In the lab, WAs2 (C2/m) shows a = 9.085, b = 3.318, c = 7.69 Å (powder, X-ray diffraction, on the paper's own axes). We ran r2SCAN on WAs2 (space group C2/m) (+2.4% biaxial strain in the (001) plane) and found that its lattice constant a is 9.295 Å, its lattice constant b is 3.431 Å, its lattice constant c is 7.640 Å, its density is 10.51 g/cm³, its mean distance to the nearest neighbour is 2.581 Å and its shortest distance from As to its first shell of neighbours is 2.499 Å. As measured, C10H10Cl4N2Pt (C2/m) has b = 11.695 Å (single crystal, 173 K, single-crystal X-ray diffraction, on the paper's own axes). We ran rVV10 on C10H10Cl4N2Pt (space group #12) and found that its lattice constant a is 10.26 Å, its lattice constant b is 11.64 Å, its lattice constant c is 6.691 Å, its density is 2.624 g/cm³, its mean distance to the nearest neighbour is 1.337 Å and its β of the conventional cell is 128.4 °. We ran r2SCAN on Sr2TeSeV4O16 (space group #12) (+1% uniaxial strain parallel to [100]) and found that its lattice constant a is 16.98 Å, its lattice constant b is 5.707 Å, its lattice constant c is 8.640 Å, its density is 3.821 g/cm³, its mean distance to the nearest neighbour is 1.805 Å and its shortest distance from O to its first shell of neighbours is 1.646 Å. When AuPTe (space group #8) (+2.4% uniaxial strain parallel to [010]) is calculated with PBEsol, the lattice constant a is 7.227 Å, the lattice constant b is 3.987 Å, the lattice constant c is 4.552 Å, the density is 9.003 g/cm³, the mean distance to the nearest neighbour is 2.498 Å and the shortest distance from Au to its first shell of neighbours is 2.472 Å. We ran HSE06 on Cd4MgHgSe4Te2 (space group #25) (pressure: 1.5 GPa) and found that its lattice constant a is 4.396 Å, its lattice constant b is 4.400 Å, its lattice constant c is 18.47 Å, its density is 5.790 g/cm³, its mean distance to the nearest neighbour is 2.657 Å and its shortest distance from Cd to its first shell of neighbours is 2.646 Å. Measurements on NaHg (Cmcm) find a = 7.19, b = 10.79, c = 5.21 Å (diffraction, on the paper's own axes). We ran r2SCAN on alpha-NaHg and found that its lattice constant a is 7.185 Å, its lattice constant b is 10.72 Å, its lattice constant c is 5.201 Å, its density is 7.412 g/cm³, its mean distance to the nearest neighbour is 3.078 Å and its shortest distance from Hg to another atom is 3.024 Å. We ran r2SCAN on Hg3Zn5S6Se2 (space group #156) (+1.6% isotropic strain within the (0001) plane) and found that its lattice constant a is 4.023 Å, its lattice constant c is 26.34 Å, its density is 5.753 g/cm³, its mean distance to the nearest neighbour is 2.415 Å, its shortest distance from Se to its first shell of neighbours is 2.439 Å and its longest distance from Se to its first shell of neighbours is 2.625 Å. We ran r2SCAN on BaLuP2O8 (space group P-3m1) (-2% biaxial strain in the (0001) plane) and found that its lattice constant a is 5.249 Å, its lattice constant c is 7.710 Å, its density is 4.533 g/cm³, its mean distance to the nearest neighbour is 1.693 Å, its shortest distance from Lu to its first shell of neighbours is 2.163 Å and its longest distance from Lu to its first shell of neighbours is 2.163 Å.